Computed values

Calculations on Ga (Cmce) (+0.8% uniaxial strain along [010]) with MACE-MPA-0 (machine-learned potential) yield a volume of 20.3 Å³ per atom. Measurements on unstrained Ga (Cmce) find a volume of 19.59 Å³/atom (diffraction). Calculations on Mn2AlSn2 (Cmce) with GGA-PBE yield a lattice constant a of 5.616 Å, a lattice constant b of 18.46 Å and a lattice constant c of 6.634 Å. Calculations on Zn3GaAlO6 (R3m, No. 160) (-3% uniaxial strain parallel to [0001]) with GGA-PBE yield a hole mass (harmonic mean over directions) of 1.136 m_e. With WC, we obtain for Cd2Zn3S3Se2 (R3m, No. 160) (biaxially strained by -1.6% in the (0001) plane) a theoretical smallest direct gap of 1.306 eV. Calculations on CuCdVO4 (Cmcm) with PBE+U yield a formation energy of -1.74 eV per atom. Calculations on a free-standing 2D crystal of GaHO2 (same cell size and shape as AuHO2) with GGA-PBE yield an electron affinity of 4.08 eV. Calculations on Ga2AlP3 (I-4m2, No. 119) with GGA-PBE yield a volume of 20.9 Å³ per atom. Calculations on HfZr3O8 (Pmm2, No. 25) (biaxially strained by +3% in the (001) plane) with GGA-PBE yield an electron effective mass of 0.79 electron masses. Calculations on ScTaO4 (I-4m2, No. 119) with GGA-PBEsol yield an electron effective mass of 0.47 electron masses. With RPBE, we obtain for BaSr3Al2Nb2O12 (I4mm, No. 107) a theoretical band gap of 0.52 eV. With HSE, we obtain for Mn2P2O7 (P21/c, No. 14) (remark: not the ground state) a largest spin moment on one atom of 4.605 μB. Calculations on B2 CuPd (Pm-3m) (+2% biaxial strain in the (001) plane) with SevenNet-0 (machine-learned potential) yield a lowest optical phonon at the zone centre (negative if imaginary) of 187.8 cm⁻¹.